Simulation summary

[DFT-r2SCAN] hexagonal CrBi₃Ba₃O₃ (space group P6₃/mmc): calculated E_gap = 0.0 eV
[DFT-HSE06] CuZn2InS4 (space group Pmn21): calculated E_gap = 2.1 eV
[DFT-HSE06] orthorhombic Hg₃Cs₂Se₄ (space group Ibam): calculated E_gap = 2.3 eV; vs experiment: band gap 2.6 eV
[DFT-HSE06] rhombohedral TaNa₂SbO₆ (space group R-3): calculated E_gap = 4.9 eV
[DFT-r2SCAN] orthorhombic K₂P₄O₁₁ (space group Fdd2): calculated E_gap = 5.9 eV
[r2SCANh] monoclinic Cu₃Ag₅S₄ (space group P2/m): calculated E_gap = 1.8 eV
[r2SCAN+U] monoclinic CrCs₂O₃ (space group C2/m): calculated E_gap = 1.9 eV
[DFT-HSE06] cubic CuCaP (space group F-43m): calculated E_gap = 1.9 eV; vs experiment: CuCaP (hexagonal, planar Cu-P sheets, P63/mmc): band gap 0.9 eV (film, optical transmission and reflection)